Computed values

compound	symmetry	case	theory	remark	result	observed
KTlF₂	P4mm, #99	-	r2SCAN	-	calculated band gap 3.11 eV	-
Ho₂InSnGe	Cmmm, #65	-	a learned potential, Reuss's bound at 300 K, on a structure that the potential relaxed and DFT didn't	-	MLFF Reuss bound on the bulk modulus at T = 300 K 63.4 GPa	-
RaRh₂Si₂	I4/mmm, #139	-	r2SCAN	-	ρ 7.47 g/cc; decomposition energy (negative if stable) 6 meV/atom; cohesive energy per atom 5.20 eV atom⁻¹; total DOS at the Fermi energy 0.26 per eV per atom	-
NaGaCl₄ (sodium tetrachlorogallate)	P2₁2₁2₁, #19	-	HSE06	-	calculated band gap 5.89 eV	-
AgBiSeS	Pmn2₁, #31	-	r²SCAN+D4	-	polar well depth 4.7 meV/atom; polarisation switching energy barrier Eb 4.7 meV/atom	-
Zr₂SnO₆	C2/m, #12	-	r2SCAN	-	high-frequency dielectric constant ε∞ (r2SCAN) 4.44	-
LiCaAlN2	P21/c	-	r2SCAN	without LO-TO splitting	highest phonon wavenumber at q = 0 (without LO–TO splitting) 706 cm⁻¹	-
RhSbTe	P213	-	r²SCAN, averaged at 300 K	-	mean hole effective mass mh* 0.30 m_0	-
AlSn2TaO6	R3m	-	HSE06	-	calculated band gap 2.95 eV	-
InPb	R-3m	-	anisotropic Eliashberg theory in r²SCAN	-	anisotropic Eliashberg Tc (r2SCAN) 6.2 K	InPb (phase not stated): superconducting temperature = 6.65 K
Ta₃MoC₄	P3m1, #156	-	r2SCAN	-	formation enthalpy -0.47 eV atom⁻¹	-
Li₃LuAs₂	P-3m1, #164	temperature: 300	Boltzmann equation in PET-MAD, on a structure that the potential relaxed and DFT didn't	-	average lattice thermal conductivity at 300 K from the Boltzmann transport equation with a machine-learned potential 3.83 W/m-K; MLIP-BTE lattice thermal conductivity κL in the best-conducting direction at 300 K 4.09 W/m-K; lattice thermal conductivity along the least conductive direction at 300 K (BTE, machine-learned potential) 3.71 W/m-K; highest-to-lowest directional ratio of lattice thermal conductivity κl at 300 K obtained by solving the BTE with a machine learning potential (MLP) 1.10; directionally averaged lattice thermal conductivity κL of the isotopically pure crystal at 300 K from the phonon BTE with an ML potential 3.89 W/m-K; mean relative phonon linewidth at 300 K (BTE, machine-learning potential) 2.3 %	-
LaAgH₃	Pm-3m, #221	-	r2SCAN	-	net magnetization 0.14 μB/atom	-
Y₄CI₅	C2/m, #12	-	r²SCAN+rVV10	-	formation enthalpy -1.32 eV atom⁻¹	-
Li₇O₂BrCl₂	I4/mmm, #139	-	r2SCAN	without LO-TO splitting	highest phonon wavenumber at q = 0 (without LO–TO splitting) 606 cm⁻¹	-
AuBrCl₂	C2/m, #12	-	rev-vdW-DF2	-	atomic volume 28.4 Å³ per atom	-
TlSe3Cl	P2	-	r²SCAN+rVV10	-	atomic volume 30.3 Å³ per atom	-
KThNbO5	P4/nmm	-	r2SCAN	-	net magnetization 0.00 μB/atom	-
Ag₃CuS₂	I4₁/amd, #141	-	r2SCAN	-	formation enthalpy -0.13 eV atom⁻¹	-
EuWB₄	Cmmm, #65	-	r2SCAN	-	net magnetization 1.01 μB/atom	-
HfTiGaC	P-3m1, #164	-	r2SCAN	-	atomic volume 15.0 Å³ per atom	-
CaBr₂ (calcium bromide)	R-3m, #166	-	r²SCAN+rVV10	-	atomic volume 32.2 Å³ per atom	CaBr2 (Pnnm): volume = 32.74 Å³/atom (diffraction)
Lu₂CCl₂	R-3m, #166	-	r²SCAN+D4	-	net magnetization 0.00 μB/atom	-
Li₄PtAg	P-3m1, #164	-	r2SCAN	-	net magnetization 0.00 μB/atom	-